First-principles data

Formula & Space group & Case & Method & Remark & Result & measured \\
\hline
monoclinic TiGe$_2$O$_6$ & C2 & - & WC & - & calculated E$_g$ 4.16 eV & - \\
triclinic ordered MgPbS$_{0.5}$Se$_{1.5}$ & P1 & neutral S vacancy (next to 3 Mg and 3 Pb), 32-atom host supercell, chemical potentials taken from the elemental phases & PET-OMat-S (machine-learned potential) & - & defect formation enthalpy ΔH$_f$ 2.50 eV & - \\
triclinic In$_3$As$_2$Sb & P1 & Cd incorporated on the In sublattice (site 6 of 6), on 1 of 12 sublattice sites & r²SCAN & - & a-axis lattice constant 4.401 Å; b-axis length 7.653 Å; lattice constant c 11.73 Å; mean distance between the dopant and its 4 nearest neighbours 2.677 Å; lattice volume change on a per-atom basis -0.591 % & - \\
orthorhombic NiCuAl(100) & Imm2 & 6.8 Å thick layer & LDA & doubtful: it includes the strain energy of another functional's geometry & E$_{surf}$ 2.57 J/m2 & - \\
Cu4Cl3Br & P3m1 & Mg substituting for Cu (site 2 of 4), 6.25% Mg & GFN1-xTB (tight binding) & doubtful & calculated widest gap in the density of states around E$_F$ 1.012 eV & - \\
Na2LiSbO4 & P-6m2 & - & MACE-MPA-0 (machine-learned potential) & - & C44 33.17 GPa; Poisson's ratio (Voigt–Reuss–Hill average) 0.385 & - \\
zinc-blende ZnSe & F-43m & (110) surface, 4.0 Å film & PBE & - & VBM depth below vacuum 5.75 eV & ionisation energy = 6.82 eV ((110) face) \\
orthorhombic ordered Ga$_{0.5}$Al$_{0.5}$P$_{0.5}$As$_{0.5}$ & Pmm2 & neutral As-on-P antisite, 32-atom host supercell, chemical potentials taken from the elemental phases & LDA & doubtful: it includes the strain energy of another functional's geometry & defect formation enthalpy ΔH$_f$ 0.17 eV & - \\
orthorhombic Sr$_2$PdO$_3$(100) & Immm & 3.6 Å thick layer & PBE & - & E$_{surf}$ 0.76 J/m2 & - \\
gupeiite (triiron silicide) & - & (110) surface plane, 7.9 Å thick layer & PBE & doubtful: it includes the strain energy of another functional's geometry & E$_{surf}$ 2.22 J/m2 & - \\
Cs2GeCl6 & - & (111) film, about 11 Å thick, with Li for the outermost Cs & PBEsol & - & electron affinity (EA) 5.72 eV & - \\
rhombohedral PbCdSSe & R3m & - & SevenNet-0 (machine-learned potential) & - & enthalpy of formation -0.48 eV atom⁻¹ & - \\
rhombohedral ordered Sn$_{0.5}$Ge$_{0.5}$S$_{0.5}$Te$_{0.5}$(11$\bar{2}$0) & R3m & 6.2 Å thick layer & PBE & - & electron affinity (EA) 4.07 eV & - \\
rock-salt HfN & Fm-3m & (001) surface, 11.3 Å film & WC+SOC & - & density of states within about 0.2 eV of the Fermi energy 0.308 states/eV per atom & - \\
Na4TlCl4Br & R-3m & neutral Cl vacancy (next to 6 Na), 30-atom cell & PBEsol & - & mean outward relaxation of the nearest neighbours around the defect 0.217 Å; maximum change in position of a host atom 0.321 Å & - \\
Y3In3Al2N8 & Cm & - & LDA & - & mean nearest-neighbour (NN) distance of aluminum for a coordination number of 6 2.164 Å & - \\
orthorhombic MnFeB$_2$(100) & Pmn2$_1$ & 8.9 Å thick layer & PBEsol & - & work function φ 4.84 eV & - \\
trigonal ordered MoS$_{1.5}$Te$_{0.5}$ & P3m1 & neutral Mo-on-Te antisite, supercell size: 24 atoms & HSEsol & - & net spin magnetic moment per cell 2 Bohr magnetons; maximum local spin moment 2.072 Bohr magnetons & - \\
monoclinic copper indium telluride & C2/m & - & PBE & - & minimum atomic pair distance r$_{min}$ 2.778 Å & - \\
trigonal GaAl$_2$Sb$_3$ & P3m1 & neutral Sb-on-Ga antisite, 24-atom host supercell, chemical potentials taken from the elemental phases & PET-OMat-S (machine-learned potential) & - & defect formation enthalpy ΔH$_f$ 1.53 eV & - \\
(11-20)-oriented Mg3SSeTe surface & P3m1, no. 156 & 6.4 Å thick layer & PBEsol & - & electron affinity (EA) 3.30 eV & - \\
beta-silicon nitride & - & neutral Si vacancy, 28-atom supercell, N-rich conditions & PBEsol & - & defect formation enthalpy ΔH$_f$ 8.97 eV & - \\
GeSi3C3Sn & P3m1 & (11-20) surface, 5.1 Å film & PBE & - & density of states within about 0.2 eV of the Fermi energy 0.426 states/eV per atom & - \\
trigonal Hf$_2$TiC$_3$(10$\bar{1}$0) & P$\bar{3}$m1 & 5.5 Å thick layer & PBEsol & - & mean nearest-neighbour distance 2.070 Å; height difference between the highest and lowest nuclei in the film 4.175 Å; minimum atomic pair distance r$_{min}$ 1.988 Å & - \\
trigonal Si$_2$CGe(11$\bar{2}$0) & P3m1 & 8.6 Å thick layer & LDA & - & VBM depth below vacuum 4.63 eV & - \\
monoclinic ordered In$_{0.5}$Ga$_{0.25}$Al$_{0.25}$N & Pm & - & PBE & - & cell volume per atom 13.4 Å3/atom & - \\
HfSSe & P3m1 & sheet, 3 layers & HSE06@PBE & - & calculated lowest direct bandgap 2.513 eV & - \\
6H-silicon carbide & P6$_3$mc & neutral C vacancy (site 3 of 3), supercell size: 48 atoms & PBE & - & mean outward relaxation of the nearest neighbours around the defect 0.009 Å; maximum change in position of a host atom 0.070 Å & - \\
Bi$_4$Sb$_2$Se$_9$ & - & sheet & PBEsol & - & mean nearest-neighbour distance 2.821 Å; z$_{max}$ − z$_{min}$ of the atomic positions 6.931 Å; a-axis lattice constant 7.058 Å; b-axis length 12.22 Å; mean nearest-neighbour (NN) distance of antimony for a coordination number of 6 2.886 Å; mean nearest-neighbour (NN) distance of bismuth for a coordination number of 6 2.945 Å & - \\
rhombohedral VGe$_2$Sb & R3m & - & PET-MAD-S 1.6 (machine-learned potential) & - & compression modulus 54 GPa & - \\
anti-CdI2-type silver subfluoride & - & - & r²SCAN & - & density of states within about 0.4 eV of the Fermi energy 0.103 states/eV per atom & - \\
rhombohedral Zr$_2$CN(10$\bar{1}$0) & R$\bar{3}$m & 3.8 Å thick layer & PBEsol & - & mean nearest-neighbour distance 2.134 Å; height difference between the highest and lowest nuclei in the film 2.280 Å; minimum atomic pair distance r$_{min}$ 2.106 Å & - \\